ReO3-type MoO₃ [Pm3̄m, No. 221]; r2SCAN+U; total magnetic moment per atom 0.00 μ_B/atom
V₂O₃ [C2/m, No. 12]; r2SCAN+U; max. atomic moment 1.54 Bohr magnetons; saturation magnetic polarisation Js 0.00 T; E(lowest non-FM order) − E(FM) -7 meV per magnetic atom; vs experiment: V2O3 (phase not stated): ordered moment 1.2 μB (for V, antiferromagnetic phase)
Mg₄Cs₂SiSb₂ [I4/mmm, No. 139]; r2SCAN; ρ_calc 3.77 g/cc; ΔE vs. competing phases 28 meV per atom; cohesive energy per atom 2.53 eV atom⁻¹
BeSiO₃ [Ibca, No. 73]; a learned potential, on a structure that the potential relaxed and DFT didn't; equilibrium volume V0 from ML force field relaxation only (no DFT relaxation) 10.60 Å³ per atom; E_f (MLIP energy and geometry, not DFT-relaxed) -3.133 eV atom⁻¹; MLIP energy above competing phases (MLIP-relaxed structure, no DFT relaxation) 50 meV per atom
MnCrTe2I [Pnma]; r2SCAN+rVV10; total magnetic moment per atom 0.00 μ_B/atom
V₅Na₃O₁₂ [C2/c, No. 15]; r2SCAN (remark: the magnetic order is undecided); total magnetic moment per atom 0.20 μ_B/atom
ThBaTeO₆ [P6̄c2, No. 188]; r2SCAN; volume 17.9 Å³ per atom
Cd₃MgSe₄ [I4̄2m, No. 121]; r2SCAN+rVV10; volume 27.8 Å³ per atom
AlPO₄ [C2, No. 5]; r2SCAN; ε_elec from r2SCAN 1.66; vs experiment: AlPO4 (P3221): electronic permittivity 2.32 (in the basal plane, optical value quoted from Weber's handbook)
RhEuH₃ [Pm3̄m, No. 221]; PBEsol, Reuss's bound at 300 K; bulk modulus in the Reuss approximation at room temperature calculated with the PBEsol functional 106 GPa
Cs2CuO3 [C2/c]; r2SCAN; ρ_calc 4.30 g/cc; cohesive energy per atom 3.17 eV atom⁻¹
Al₁₆Rh₇Hf₆ [Fm3̄m, No. 225]; r2SCAN; ρ_calc 8.10 g/cc; ΔE vs. competing phases -30 meV per atom; cohesive energy per atom 5.47 eV atom⁻¹; electronic density of states at the Fermi level N(EF) 0.55 per eV per atom
RbPtHg3 [P63/mmc]; r2SCAN+rVV10; total magnetic moment per atom 0.00 μ_B/atom
MnFe2S4 [Pmn21]; r2SCAN; volume 21.3 Å³ per atom
IrAs [Pnma, No. 62]; r2SCAN+rVV10; volume 15.8 Å³ per atom
KSiO₄B [P321, No. 150]; r2SCAN; computed minimum vertical gap between the valence and conduction bands 4.56 eV
Sn₂MgF₆ [P2₁/c, No. 14]; r2SCAN; ΔHf -2.85 eV atom⁻¹
LiH2PO4 [Pc]; r2SCAN+D4; total magnetic moment per atom 0.00 μ_B/atom
HeCoF₃ [P4/mbm, No. 127]; HSE06; ΔHf -1.77 eV atom⁻¹
OsErSi [Pnma, No. 62]; PBE; shear modulus 58.2 GPa; Young modulus 155 GPa
GaSiSe [R3̄m, No. 166]; r2SCAN+rVV10; computed Eg 1.15 eV
V₃MnO₄ [R3̄m, No. 166]; r2SCAN+U; ΔHf -2.08 eV atom⁻¹
K2NiF4-type HfSr₂O₄; r2SCAN; ρ_calc 6.51 g/cc; ΔE vs. competing phases 25 meV per atom; cohesive energy per atom 6.48 eV atom⁻¹
Ba2EuNbO6 [I4/m]; r2SCAN; energy cost of O₂ loss 8.45 eV per molecule; first-step weight loss due to O₂ release 1.3 %
CoTaP [Pnma, No. 62], Cuᵢ center; LDA; binding energy for single-Cu insertion -5.44 eV; change in cell volume induced by one extra copper atom 18.8 Å3; change in total magnetization of the cell upon insertion of one Cu atom 0.00 Bohr magnetons
SnRbClF₂ [Cmc2₁, No. 36]; HSE06; computed Eg 5.04 eV
SbAsP₂ [P2₁2₁2₁, No. 19]; r2SCAN+rVV10; ρ_calc 4.51 g/cc; cohesive energy per atom 3.18 eV atom⁻¹; electronic density of states at the Fermi level N(EF) 0.01 per eV per atom
BAsO₄ [I4̄2m, No. 121]; r2SCAN+rVV10; ΔHf -1.68 eV atom⁻¹
LaCl₂F [C2/c, No. 15]; r2SCAN; ΔHf -3.35 eV atom⁻¹
Ru₄MgRbSiAs₃ [I4/mmm, No. 139]; PBEsol; PBEsol (∂P/∂T)_V at room temperature 1.98 MPa/K
FeCuCl₆ [P2/c, No. 13]; r2SCAN+rVV10; total magnetic moment per atom 0.88 μ_B/atom
Ga₂RhMg₃Ho₃ [P6̄2m, No. 189], element: H; r2SCAN (remark: 4f levels left out); computed Eg after H filling 0.00 eV